DFT results

Sr2ZrPbO6 [Pmma, no. 51] | LDA (remark: doubtful: it includes the strain energy of another functional's geometry) | ΔEf: -2.84 eV per atom
Zr2MoTe6 [C2/m, no. 12] | PET-OMat-S (machine-learned potential) (remark: doubtful: it includes the strain energy of another functional's geometry) | ΔEf: -0.59 eV per atom
GeSi4C7 [Amm2, no. 38] | r²SCAN+rVV10 | ΔEf: 0.98 eV per atom
Mn5Fe2Pt7 [P4/mmm] | PET-OMat-S (machine-learned potential) (remark: not the ground state) | ΔEf: -0.28 eV per atom
BaMgPb [P4/nmm, no. 129] | PET-OMat-S (machine-learned potential) | ΔEf: -0.49 eV per atom
La2CdSi2 [C2/m, no. 12] | r²SCAN | ΔEf: -0.64 eV per atom
PbSi4C4Sn [Cm] | PBEsol | ΔEf: 0.44 eV per atom
AuBi [P63/mmc] | HSE06 | ΔEf: -0.02 eV per atom
VAg3 [Pm-3m] | SevenNet-0 (machine-learned potential) | ΔEf: 0.28 eV per atom
In2GeS5 [P1] | PBEsol | ΔEf: -0.41 eV per atom
Sr3Sc4O9 [R3, no. 146] | PBEsol | ΔEf: -3.35 eV per atom
Nb4W2Si3Ge [Imma] | r²SCAN | ΔEf: -0.46 eV per atom
rock-salt MgS [Fm-3m] | HSE06 | ΔEf: -1.59 eV per atom [expt.: formation enthalpy -348 kJ/mol (niningerite, 298.15 K)]
PtCu3 [Pmm2] | PET-OMat-S (machine-learned potential) | ΔEf: -0.10 eV per atom [expt.: PtCu3 (Pm-3m): formation enthalpy -43.19 kJ/mol (powder, direct synthesis calorimetry)]
Ti2Ni4AlGa [P4/mmm, no. 123] | PBEsol | ΔEf: -0.47 eV per atom
Sr3Mg2Ag2As4 [P-3m1, no. 164] | PET-MAD-S 1.6 (machine-learned potential) | ΔEf: -1.03 eV per atom
YPd2Ge2 [P4/nmm, no. 129] | HSE06 | ΔEf: -0.92 eV per atom
Cu2AgInTiSe4 [P-42m, no. 111] | PBEsol | ΔEf: -0.43 eV per atom
Hf3IrAu2Al3 [P-62m, no. 189] | r²SCAN | ΔEf: -0.83 eV per atom
In2Pb [Fm-3m, no. 225] | PBEsol | ΔEf: 0.15 eV per atom
GeO2 (germanium dioxide) [C2/m, no. 12] | RPA@r²SCAN | ΔEf: -1.84 eV per atom [expt.: GeO2 (phase not stated): formation enthalpy -580 kJ/mol (298 K)]
Ba2ScVO6 [Fm-3m, no. 225] | PBE+U | ΔEf: -3.22 eV per atom
In2GaAl2BAs6 [P1], P1 order with 60% unlike pairs | r²SCAN | ΔEf: -0.31 eV per atom
InAl4As4Sb [I-4m2, no. 119] | SCAN | ΔEf: -0.44 eV per atom